Simulation summary

C2N2Se2Sr in C2/c was studied in PBEsol, where its mean atomic volume equals 20 Å3/atom.
As measured, AlN (P63mc) has a volume of 10.43 Å³/atom (diffraction). B1 AlN was studied in LDA, where its mean atomic volume equals 8 Å3/atom.
SnSi3C4 in P3m1 was studied in PET-OMat-S (machine-learned potential), where its mean atomic volume equals 12 Å3/atom.
Within PBE, Li2SrHfGe2 (lithium strontium hafnium germanide) in P-62m is found to have a mean atomic volume of 21 Å3/atom.
Within PBE, NaBiS2 (sodium bismuth sulfide) in P4/mmm is found to have a mean atomic volume of 23 Å3/atom.
InGa5N6 (indium gallium nitride) in P31m (+2% (10-10) biaxial strain) was studied in PET-MAD-S 1.6+D3(BJ) (machine-learned potential), where its mean atomic volume equals 12 Å3/atom.
WMo3N4 in P-3m1 was studied in PBEsol, where its mean atomic volume equals 10 Å3/atom.
Measurements on Ge (Fd-3m) find a volume of 22.63 Å³/atom (298 K, diffraction). diamond-cubic Ge in Fd-3m was studied in PBE, where its mean atomic volume equals 24 Å3/atom.